First-principles data

We ran MACE-MPA-0 (machine-learned potential) on the (110) surface of Ti2Ag [I4/mmm] (10.4 Å film) and found that its surface energy is 1.48 J/m².
We ran r²SCAN on a (100) slab of GaAl2N2As [I-4m2] (6.8-Å-thick slab) and found that its density of states within about 0.2 eV of the Fermi level is 0.089 states/eV per atom.
When a sheet of WSeS [C2/m] (1 layer) is calculated with LDA, the electron affinity is 3.94 eV.
When a (010) slab of RuCoNi [P2_1/m] (6.4-Å-thick slab) is calculated with PET-OMat-S (machine-learned potential), the surface energy is 2.48 J/m².
When the (11-20) surface of SnGe2Se2Te [P3m1] (6.2 Å film) is calculated with HSE06@PBE, the calculated smallest direct gap is 1.309 eV.
When a (11-20) film of CaAl2Si2 (about 8 Å thick, with Sr for the outermost Ca) is calculated with HSE06, the electron affinity is 2.92 eV.
We ran PBE on a neutral Si vacancy defect in SiGe7 [P-42m] (biaxial ε∥ = -1.5% on (001), 32 atoms/cell) and found that its mean outward shift of the defect site's first shell of neighbours is -0.335 Å and its largest shift of a host atom is 0.413 Å.
When a (001) slab of fcc nickel (10.6-Å-thick slab) is calculated with PBE (remark: doubtful), the density of states at the Fermi level is 1.682 states/eV per atom.
When Sc2Sb2S3Te3 [Cm] is calculated with PBE+D3(BJ), the calculated band gap is 0.95 eV.
When the (001) surface of rock-salt CsCl [Fm-3m] (10.3 Å film) is calculated with PBEsol+D3(BJ), the ionization energy is 5.81 eV. In the lab, CsCl (Pm-3m) shows an ionisation energy of 7.71 eV (photoelectric threshold).
We ran revPBE on a (001) slab of TiRuGe [P4/nmm] (12.1-Å-thick slab) and found that its work function is 3.42 eV.
When a neutral Ga vacancy in YGa2 [P6/mmm] (24-atom cell) is calculated with r²SCAN, the density of states within about 0.4 eV of the Fermi level is 0.499 states/eV per atom.
We ran PET-OMat-S (machine-learned potential) on N substituting for C (next to 3 Si and 1 Sn) in GeSi3C3Sn [P3m1] (1 in 12) and found that its substitution energy is 0.24 eV.
When a (100) slab of VPtNi [Imm2] (5.3-Å-thick slab) is calculated with PBEsol, the work function is 4.74 eV.
We ran PET-OMat-S (machine-learned potential) on SnSiGe2S8 [C2] and found that its shear modulus (Hill average) is 13.42 GPa, its Young's modulus (Hill average) is 31.96 GPa, its highest zone-centre vibration of the computed cell is 538.6 cm⁻¹, its energy of mixing from SiGe3S8 and Sn3SiS8 in the C2 structure is 3.073 meV/atom, its Poisson's ratio (Hill average) is 0.191 and its longitudinal speed of sound in a polycrystal is 3.449 km/s.
When a (11-20)-oriented slab of CdZnS2 (thickness t ≈ 8 Å (ordered-cell indices), Se substitution at the outermost S sites) is calculated with HSE06@PBE, the calculated smallest direct gap is 3.127 eV.
When Cd substituting for Al in ScGaAlInO6 [R3] (1 in 4) is calculated with vdW-DF-C09 (remark: doubtful: a missing or small moment may come from starting with too little spin, or none), the net spin moment of the cell is 0.000 μB and the largest spin moment on one atom is 0.000 μB.
When the (110) surface of NbFeSb [F-43m] (4.2 Å film) is calculated with PBE (remark: doubtful), the electron affinity is 3.85 eV.
When Si on the Ga site in CaF2-type PtGa2 (on 1 of 16 sublattice sites) is calculated with vdW-DF-cx (remark: doubtful: it includes the strain energy of another functional's geometry), the substitution energy is 0.05 eV.
When Sn on the Ga site in Al2Ga2SiO8 [C2/m] (on 1 of 4 sublattice sites) is calculated with PBE (remark: doubtful), the substitution energy is 3.36 eV.
We ran PBE+D3(BJ) on TiSnSe4 [P2_1/m] and found that its lattice constant a is 8.637 Å, its lattice constant b is 3.689 Å, its lattice constant c is 8.869 Å and its β of the conventional cell is 94.54 °.
We ran PBE on a neutral O vacancy in SnO2 [P3221] (27-atom cell, Sn-rich) (remark: doubtful: it includes the strain energy of another functional's geometry) and found that its formation energy is 0.01 eV.
We ran MACE-MPA-0 (machine-learned potential) on the (11-20) surface of Cd2SSe [P3m1] (8.4 Å film) and found that its surface energy is 0.24 J/m².
We ran MACE-MPA-0+D3(BJ) (machine-learned potential) on a neutral Bi vacancy defect in NaLaBiI [P4/mmm] (32-atom supercell, elemental reference states) and found that its formation energy is 2.64 eV.
We ran LDA on Se on the C site in Nb4CN3 [Cmm2] (on 1 of 4 sublattice sites) and found that its substitution energy is 1.81 eV.
We ran MACE-MPA-0 (machine-learned potential) on the (010) surface of Ba2LaNbO6 [C2/m] (12.1 Å film) and found that its surface energy is 1.01 J/m².
When Pb on the In site in CuAu-type copper indium diselenide (on 1 of 8 sublattice sites) is calculated with r²SCAN, the lattice constant a is 4.158 Å, the lattice constant c is 5.778 Å, the mean distance from the doped site to its 4 nearest neighbours is 2.826 Å and the change in volume per atom is 1.606 %.
When C14 Laves phase TiFe2 [P6_3/mmc] is calculated with EAM (force field), the volume is 13.3 Å³ per atom. When it is measured, the volume is 13.00 Å³/atom (diffraction).
When S on the Cl site in zinc blende copper(I) chloride [F-43m] (on 1 of 16 sublattice sites) is calculated with PBEsol (remark: doubtful: it includes the strain energy of another functional's geometry), the substitution energy is 0.37 eV.
When a (100) film of SiO2 (about 13 Å thick) is calculated with HSE06@PBE, the calculated band gap is 6.53 eV.
When C on the N site (site 1 of 4) in Sc5InN6 [Cmmm] (on 1 of 12 sublattice sites) is calculated with PBE, the substitution energy is 3.41 eV.
When a neutral N interstitial in B2 AuMg [Pm-3m] (32-atom cell, Au-rich) is calculated with PBE (remark: doubtful), the formation energy is 1.55 eV.